DFT results

Within r²SCAN, Sr3YO (space group Pm-3m, cubic) is found to have an average volume per atom of 32.2 Å^3/atom.

Within MS-B86bl, In5AlN3P3 (space group P3m1) is found to have an average volume per atom of 19.8 Å^3/atom.

Within GGA-PBEsol, YCo2Ge2 (space group I4/mmm) (+1.5% biaxial strain in the (001) plane) is found to have an average volume per atom of 15.5 Å^3/atom.

Within PET-OMat-S+D3(BJ) (machine-learned potential), L-Mg2NF (at 5 gigapascals) is found to have an average volume per atom of 10.4 Å^3/atom. As measured, Mg2NF (I41/amd) at ambient pressure has a volume of 11.00 Å³/atom (diffraction).

AlSi3C3N (space group Pm, monoclinic) was studied in PET-OMat-S (machine-learned potential), where its average volume per atom equals 10.6 Å^3/atom.

AgCuCdSiSe4 (space group I-4) (+1.2% uniaxial strain along [110]) was studied in SevenNet-0 (machine-learned potential), where its average volume per atom equals 24.8 Å^3/atom.

yttrium oxytelluride (space group I4/mmm, tetragonal) was studied in GGA-PBEsol, where its average volume per atom equals 18.6 Å^3/atom.

Within revTPSS, YRu2Sb2 (space group I4/mmm) is found to have an average volume per atom of 20.6 Å^3/atom.

Within HSE, Cu2HgGeTeSSe2 (space group P1) is found to have an average volume per atom of 23.9 Å^3/atom.

Hf2FeCoAl8 (space group I4/mmm) was studied in AM05, where its average volume per atom equals 14.9 Å^3/atom.

Nb2Co (space group I4/mcm) was studied in HSE12, where its average volume per atom equals 15.1 Å^3/atom.

Within r²SCAN, CaCu2SiS4 (space group I-42m, tetragonal) is found to have an average volume per atom of 19.6 Å^3/atom.

ordered AlP0.75As0.25 (space group R3m, rhombohedral) ((0001) plane strained biaxially by -1%) was studied in GFN1-xTB (tight binding), where its average volume per atom equals 21.2 Å^3/atom.

Within PET-OMAD-S (machine-learned potential), Sr2ZnGa3 (space group Pmm2, orthorhombic) is found to have an average volume per atom of 24.9 Å^3/atom.

Within HSE, ordered In0.2Ga0.8P0.4As0.6 (space group R3m, rhombohedral) is found to have an average volume per atom of 23.0 Å^3/atom.

Within HSE, TiNbMo4 (space group F-43m, cubic) is found to have an average volume per atom of 16.7 Å^3/atom.

MgGa (space group R-3m) was studied in GGA-PBEsol, where its average volume per atom equals 19.0 Å^3/atom. In the lab, MgGa (I41/a) shows a volume of 19.16 Å³/atom (diffraction).

Within MACE-MPA-0 (machine-learned potential), ScZn3GaS6 (space group R3m, rhombohedral) is found to have an average volume per atom of 20.9 Å^3/atom.

Within GGA-PBEsol, RbKPtH2 (space group R3m, rhombohedral) is found to have an average volume per atom of 26.0 Å^3/atom.

MgCu2GeTe4 (space group I-42m, tetragonal) was studied in r²SCAN, where its average volume per atom equals 28.4 Å^3/atom.

CsRbZn2I6 (space group Cm) was studied in SevenNet-l3i5 (machine-learned potential), where its average volume per atom equals 50.1 Å^3/atom.

YScN2 (space group R3m) was studied in r²SCAN, where its average volume per atom equals 13.0 Å^3/atom.

Within HSE, anti-K2NiF4-type K4OBr2 is found to have an average volume per atom of 32.0 Å^3/atom. As measured, it has a volume of 31.25 Å³/atom (diffraction).

ZrInAl2 (space group I-4m2, tetragonal) was studied in HSE, where its average volume per atom equals 19.0 Å^3/atom.